Calculated properties

1. HfTiSi2 (hafnium titanium silicide) (Pmc21), uniaxial strain ∥ [100]: +2.4%: CHGNet 0.3.0 (machine-learned potential) average volume per atom 16.2 Å³/atom
2. intermetallic Sc3Fe2CoSn3 (P-62m): DFT-PBE highest spin magnetic moment among all atomic sites 1.930 μB
3. BaMg2Sb2 (P-3m1): DFT-HSE06 theoretical lowest direct bandgap 2.108 eV
4. LaLuO3 (P3m1): PBE0@PBE theoretical band-gap energy 6.79 eV [experiment: LaLuO3 (Pnma): optical gap 5.6 eV (at an unstated temperature, on a single crystal)]
5. Hg2ClI (I4mm): SevenNet-0+D3(BJ) (machine-learned potential) average volume per atom 31.4 Å³/atom
6. intermetallic AgCuSn2 (Pmma): SevenNet-l3i5 (machine-learned potential) (remark: without LO-TO splitting) highest Γ-point phonon frequency 196 cm^-1
7. ZrMoP2 (Imm2), +1.5% uniaxial strain along [001], other dimensions held: optB88-vdW density of electronic states g(E) within roughly 0.2 eV on either side of the Fermi level 0.326 states/eV per atom, strain energy 2.915 meV atom⁻¹, uniaxial stress (tension positive) 3.490 GPa
8. Ge4SSeTe2 (Pm): rev-vdW-DF2 average volume per atom 25.5 Å³/atom